{"compound": "hexagonal FLaSe", "space_group": "P-6m2, hexagonal", "method": "DFT-r2SCAN", "∂Eg/∂p [meV/GPa]": -14.9, "calculated volumetric deformation potential of the energy gap [eV]": 1.26, "calculated dE_g^dir/d ln V [eV]": 1.26, "incompressibility K [GPa]": 84.0}
{"compound": "YTi(PO4)2", "space_group": "C2", "method": "r2SCAN+U", "∂Eg/∂p [meV/GPa]": 4.7, "calculated volumetric deformation potential of the energy gap [eV]": -0.31, "calculated dE_g^dir/d ln V [eV]": 0.60, "d(log moment)/d(log volume)": 0.11, "incompressibility K [GPa]": 66.2}
{"compound": "Sr4BiAsO", "space_group": "I4mm", "method": "r2SCAN+rVV10", "∂Eg/∂p [meV/GPa]": -28.5, "calculated volumetric deformation potential of the energy gap [eV]": 1.27, "calculated dE_g^dir/d ln V [eV]": 1.34, "incompressibility K [GPa]": 44.5}
{"compound": "triclinic C22H22MnN8O6S2", "space_group": "P-1, triclinic", "method": "r2SCAN+rVV10", "∂Eg/∂p [meV/GPa]": -204, "calculated volumetric deformation potential of the energy gap [eV]": 2.34, "calculated dE_g^dir/d ln V [eV]": 2.31, "d(log moment)/d(log volume)": 0.00, "incompressibility K [GPa]": 11.5}
{"compound": "monoclinic La3NOS2", "space_group": "C2/m, monoclinic", "method": "DFT-r2SCAN", "∂Eg/∂p [meV/GPa]": -52.0, "calculated volumetric deformation potential of the energy gap [eV]": 3.25, "calculated dE_g^dir/d ln V [eV]": 3.25, "incompressibility K [GPa]": 62.4}
{"compound": "monoclinic C6H18Cl4MnN2", "space_group": "P2_1/c, monoclinic", "method": "r2SCAN+rVV10", "∂Eg/∂p [meV/GPa]": -67.9, "calculated volumetric deformation potential of the energy gap [eV]": 1.32, "calculated dE_g^dir/d ln V [eV]": 1.20, "d(log moment)/d(log volume)": 0.12, "incompressibility K [GPa]": 19.5}
{"compound": "triclinic C20H20Br4I2N4", "space_group": "P-1, triclinic", "method": "r2SCAN+rVV10", "∂Eg/∂p [meV/GPa]": -39.6, "calculated volumetric deformation potential of the energy gap [eV]": 0.50, "calculated dE_g^dir/d ln V [eV]": 0.33, "incompressibility K [GPa]": 12.6}
{"compound": "cubic O3Tm2", "space_group": "Ia-3, cubic", "method": "DFT-r2SCAN", "remark": "4f levels left out", "∂Eg/∂p [meV/GPa]": 26.9, "calculated volumetric deformation potential of the energy gap [eV]": -4.47, "calculated dE_g^dir/d ln V [eV]": -4.63, "incompressibility K [GPa]": 166, "experiment": "bulk modulus = 149 GPa (cubic C-type, powder, high-pressure XRD)"}
{"compound": "monoclinic Cl7CoCs3", "space_group": "P2_1/c, monoclinic", "method": "r2SCAN+U+rVV10", "∂Eg/∂p [meV/GPa]": 24.6, "calculated volumetric deformation potential of the energy gap [eV]": -0.47, "calculated dE_g^dir/d ln V [eV]": -0.73, "d(log moment)/d(log volume)": 0.47, "incompressibility K [GPa]": 19.2}
{"compound": "monoclinic La2MoN4", "space_group": "P2_1/c, monoclinic", "method": "DFT-r2SCAN", "∂Eg/∂p [meV/GPa]": -1.6, "calculated volumetric deformation potential of the energy gap [eV]": 0.20, "calculated dE_g^dir/d ln V [eV]": 0.20, "incompressibility K [GPa]": 122}
{"compound": "rhombohedral Bi2Te3", "space_group": "R3m, rhombohedral", "method": "r2SCAN+rVV10", "∂Eg/∂p [meV/GPa]": -110, "calculated volumetric deformation potential of the energy gap [eV]": 3.07, "calculated dE_g^dir/d ln V [eV]": 3.07, "incompressibility K [GPa]": 27.8, "experiment": "Bi2Te3 (R-3m): pressure slope of the gap = -20 meV/GPa, bulk modulus = 28.1 GPa (powder, equation-of-state fit below 3.2 GPa)"}
{"compound": "monoclinic Ge2Ir2NbV", "space_group": "Pm, monoclinic", "method": "DFT-r2SCAN", "∂Eg/∂p [meV/GPa]": -3.8, "calculated volumetric deformation potential of the energy gap [eV]": 0.77, "calculated dE_g^dir/d ln V [eV]": 0.67, "incompressibility K [GPa]": 204}
{"compound": "orthorhombic NiO4Se", "space_group": "Pmn2_1, orthorhombic", "method": "r2SCAN+U", "∂Eg/∂p [meV/GPa]": 13.9, "calculated volumetric deformation potential of the energy gap [eV]": -1.22, "calculated dE_g^dir/d ln V [eV]": -1.80, "d(log moment)/d(log volume)": 0.02, "incompressibility K [GPa]": 87.9}
{"compound": "cubic CdEr2S4", "space_group": "Fd-3m, cubic", "method": "DFT-r2SCAN", "remark": "4f levels left out", "∂Eg/∂p [meV/GPa]": -12.8, "calculated volumetric deformation potential of the energy gap [eV]": 0.91, "calculated dE_g^dir/d ln V [eV]": 0.91, "incompressibility K [GPa]": 70.8}
{"compound": "triclinic CoO6Sr2W", "space_group": "P-1, triclinic", "method": "r2SCAN+U", "∂Eg/∂p [meV/GPa]": -27.5, "calculated volumetric deformation potential of the energy gap [eV]": 4.11, "calculated dE_g^dir/d ln V [eV]": 3.69, "d(log moment)/d(log volume)": 0.00, "incompressibility K [GPa]": 149}
{"compound": "orthorhombic FInO5Te2", "space_group": "C222_1, orthorhombic", "method": "DFT-r2SCAN", "∂Eg/∂p [meV/GPa]": -4.3, "calculated volumetric deformation potential of the energy gap [eV]": 0.18, "calculated dE_g^dir/d ln V [eV]": -0.27, "incompressibility K [GPa]": 40.9}
{"compound": "hexagonal BDy3O9W", "space_group": "P6_3, hexagonal", "method": "DFT-r2SCAN", "remark": "4f levels left out", "∂Eg/∂p [meV/GPa]": 6.7, "calculated volumetric deformation potential of the energy gap [eV]": -0.91, "incompressibility K [GPa]": 137}
{"compound": "triclinic Bi14O24W", "space_group": "P1, triclinic", "method": "DFT-r2SCAN", "∂Eg/∂p [meV/GPa]": -65.4, "calculated volumetric deformation potential of the energy gap [eV]": 3.03, "calculated dE_g^dir/d ln V [eV]": 3.11, "incompressibility K [GPa]": 46.4}
{"compound": "monoclinic Al2BBiO6", "space_group": "C2/c, monoclinic", "method": "DFT-r2SCAN", "∂Eg/∂p [meV/GPa]": 10.8, "calculated volumetric deformation potential of the energy gap [eV]": -1.31, "incompressibility K [GPa]": 122}
{"compound": "rhombohedral Cl6Na2Re", "space_group": "R-3, rhombohedral", "method": "r2SCAN+rVV10", "∂Eg/∂p [meV/GPa]": -89.3, "calculated volumetric deformation potential of the energy gap [eV]": 1.35, "calculated dE_g^dir/d ln V [eV]": 0.95, "d(log moment)/d(log volume)": 0.06, "incompressibility K [GPa]": 15.1}
{"compound": "orthorhombic K2Co3(SO4)3(OH)2·2H2O", "space_group": "Cmc2_1, orthorhombic", "method": "r2SCAN+U", "∂Eg/∂p [meV/GPa]": -18.5, "calculated volumetric deformation potential of the energy gap [eV]": 0.87, "calculated dE_g^dir/d ln V [eV]": 0.90, "d(log moment)/d(log volume)": 0.01, "incompressibility K [GPa]": 46.9}
{"compound": "trigonal La6MgS14Sn2", "space_group": "P3, trigonal", "method": "DFT-r2SCAN", "∂Eg/∂p [meV/GPa]": -18.7, "calculated volumetric deformation potential of the energy gap [eV]": 1.10, "incompressibility K [GPa]": 58.9}
{"compound": "orthorhombic CrF5Sr", "space_group": "P2_12_12_1, orthorhombic", "method": "r2SCAN+U", "∂Eg/∂p [meV/GPa]": 7.2, "calculated volumetric deformation potential of the energy gap [eV]": -0.26, "calculated dE_g^dir/d ln V [eV]": -0.71, "d(log moment)/d(log volume)": 0.03, "incompressibility K [GPa]": 35.3}
{"compound": "orthorhombic AuCaLaSe3", "space_group": "Cmcm, orthorhombic", "method": "r2SCAN+rVV10", "∂Eg/∂p [meV/GPa]": 12.0, "calculated volumetric deformation potential of the energy gap [eV]": -0.62, "calculated dE_g^dir/d ln V [eV]": -0.62, "incompressibility K [GPa]": 51.8}